Simulation summary

PbBrF [P4/nmm]; PBE0; shear modulus (isotropic average): 13.9 GPa; isotropic Young's modulus: 35.5 GPa; isotropic Poisson ratio ν: 0.281; c$_{11}$: 72.4 GPa; c$_{12}$: 34.2 GPa; c$_{13}$: 24.3 GPa
I1 Li1 [Fm$\bar{3}$m]; r2SCANh; c$_{33}$: 35.2 GPa; c$_{44}$: 15.6 GPa; c$_{66}$: 15.6 GPa; vs lab value: C44 13.5 GPa (300 K)
L21 Ni$_{2}$ZrSn; BLYP; longitudinal sound velocity: 4.60 km/s; transverse sound velocity v$_{t}$: 2.05 km/s; Debye temperature θ$_{D}$: 267 K; vs lab value: Debye temperature 318 K (calorimetric, low-temperature specific heat)
Ag1 Rb2 S4 V1 [Fddd], lattice parameters and atomic positions from r2SCAN+rVV10; HISS; calculated electronic band gap: 2.69 eV
Au3 Ho1 [Pmmn]; PET-OMat (a learned potential that was trained on PBE), at its own relaxed structure and not DFT's; formation energy per atom: -0.74 eV atom⁻¹
O8 W2 Zr1 [P2$_{1}$3]; revPBE; unit cell dimension a: 9.344 angstrom; vs lab value: a = 9.159 Å (cubic)
scheelite SrWO$_{4}$; HSE06+D3 (remark: without LO-TO splitting); top zone-centre optical mode: 964 cm⁻¹; vs lab value: highest zone-centre phonon 921 cm⁻¹ (room-temperature Raman scattering)
B19 TiPd; r2SCAN0; mean atomic volume: 15.5 Å^3/atom; vs lab value: TiPd (Pm-3m): volume 16.08 Å³/atom (diffraction)
wolframite-type MgWO$_{4}$; r2SCAN+D3; c$_{33}$: 304 GPa; c$_{44}$: 80.0 GPa; c$_{66}$: 48.1 GPa
inverse spinel NiFe$_{2}$O$_{4}$ [Imma]; PBEsol (remark: without LO-TO splitting); top zone-centre optical mode: 622 cm⁻¹; vs lab value: NiFe2O4 (spinel, Fd-3m): highest zone-centre phonon 700 cm⁻¹ (powder, Raman)
NZP-type RbTi$_{2}$(PO$_{4}$)$_{3}$; AM05; mean atomic volume: 13.3 Å^3/atom; vs lab value: volume 12.97 Å³/atom (295 K, diffraction)
delafossite PdCrO$_{2}$; optB86b-vdW; mean atomic volume: 11.0 Å^3/atom
CsCl-type IrAl; rev-vdW-DF2; mean atomic volume: 13.6 Å^3/atom
B2 O10 Pb4 S1 [P2$_{1}$/c]; BLYP (remark: it relaxed far from the starting structure); mean atomic volume: 16.4 Å^3/atom; vs lab value: volume 14.55 Å³/atom (294 K, diffraction)
Cs1 Sb1 Se2 [P2$_{1}$/c]; r2SCAN+rVV10; unit cell dimension a: 7.569 angstrom; b-axis lattice constant: 10.193 angstrom; c lattice constant: 7.477 angstrom; lattice parameter β: 102.74 °
palmierite-type Ba$_{3}$V$_{2}$O$_{8}$, structure relaxed at the r²SCAN level; B3LYP; calculated minimum vertical gap between the valence and conduction bands: 5.85 eV; vs lab value: optical gap 4.0 eV (rhombohedral, fundamental absorption boundary, optical absorption)
bunsenite (NiO); BEEF-vdW; Ni spin moment: 1.42 μB; vs lab value: ordered moment 2 μB (for Ni, bulk)
marcasite FeTe2 [Pnnm]; LAK; unit cell dimension a: 5.721 angstrom; b-axis lattice constant: 6.845 angstrom; c lattice constant: 4.257 angstrom; vs lab value: a = 5.29, b = 6.27, c = 3.86 Å (on the paper's own axes)
In3 Yb1 [Pm$\bar{3}$m]; LAK; longitudinal sound velocity: 3.28 km/s; transverse sound velocity v$_{t}$: 1.94 km/s; Debye temperature θ$_{D}$: 216 K
cubic perovskite BaTiO$_{3}$; revPBE; shear modulus (isotropic average): 101 GPa; isotropic Young's modulus: 248 GPa; isotropic Poisson ratio ν: 0.230; c$_{11}$: 262 GPa; c$_{12}$: 97.7 GPa; c$_{13}$: 97.7 GPa; vs lab value: Young's modulus 120 GPa (cubic, ceramic, above Tc), C11 214 GPa (cubic), C12 140 GPa (cubic); BaTiO3 (P4mm): Poisson's ratio 0.3 (ceramic, approximate value); BaTiO3 (tetragonal, P4mm): shear modulus 67 GPa (polycrystal, 293 K)
Dy1 Fe1 O3 [Pnma]; RPBE (remark: in its own antiferromagnetic order; 4f moments left out); net magnetization: 0.00 Bohr magnetons per atom
Ce1 Pt1 [Cmcm]; LDA; unit cell dimension a: 3.777 angstrom; b-axis lattice constant: 10.845 angstrom; c lattice constant: 4.297 angstrom; vs lab value: a = 3.884, b = 10.845, c = 4.516 Å (diffraction, on the paper's own axes)
cubic BaSnO$_{3}$; HSEsol; mean atomic volume: 13.7 Å^3/atom; vs lab value: volume 13.87 Å³/atom (diffraction)
Ca1 O4 W1 [I4$_{1}$/a]; r2SCAN+rVV10, corrected for spin-orbit coupling; formation energy per atom: -2.90 eV atom⁻¹; vs lab value: formation enthalpy -1645 kJ/mol (298 K, Barin's thermochemical tables)